First-principles data

silver telluride (Ag2Te) (space group Cmcm, #63) by HSE06 (remark: doubtful: it relaxed to a cell whose proportions differ from the given one's by over 8%) -> average volume per atom 28.4 Å³ per atom; vs experiment: Ag2Te (P21/c): volume = 22.58 Å³/atom (295 K, diffraction)
C2F3N (space group P21/c, #14), at 1.5 GPa by r²SCAN+D3(BJ) (remark: doubtful) -> orientationally averaged effective hole mass (harmonic average) 5.551 m0
MgSc2N (space group P63/mmc), -1.5% biaxial strain in the (0001) plane by MACE-MPA-0 (machine-learned potential) -> average volume per atom 17.5 Å³ per atom
wolframite nickel tungstate, +4.5% uniaxial strain along [010] by PBEsol -> magnetic moment per atom 0.33 μB per atom
Zn2MnPN4 (space group Amm2, #38) by HISS -> computed electronic band gap 1.59 eV
Mg2SiGeO6 (space group P1, #1), -0.75% uniaxial strain along [001] by r2SCAN -> strain-induced change in total energy 0.143 meV atom⁻¹, stress along the uniaxial loading direction (positive for tension) -0.891 GPa
ScSH (space group P-6m2, #187) by GW (G0W0 from HSE06) -> computed electronic band gap 2.19 eV
B1 chromium monocarbide by PBEsol -> density of electronic states g(E) within roughly 0.2 eV on either side of the Fermi level 1.098 states/eV per atom, average Fermi velocity 2.819 10⁵ m/s, degree of spin polarisation around EF 36.15 %, maximum site-projected spin moment 0.662 Bohr magnetons
FeMnPtPd2Ni3 (space group Pm, #6), at 3 GPa by HSE06 (remark: doubtful: the cell isn't fully relaxed) -> computed electronic band gap 0.00 eV
Sr3Bi2Se6 (space group R-3m, #166) by rev-vdW-DF2 -> computed electronic band gap 0.61 eV
Zn6TiO8 (space group Fm-3m, #225) by RPA@r²SCAN -> ΔHf -1.91 eV atom⁻¹
SrPbH2O2ClBr (space group P3m1), +1.6% uniaxial strain along [11-20], other dimensions held by GLLB-SC -> orientationally averaged effective hole mass (harmonic average) 2.194 m0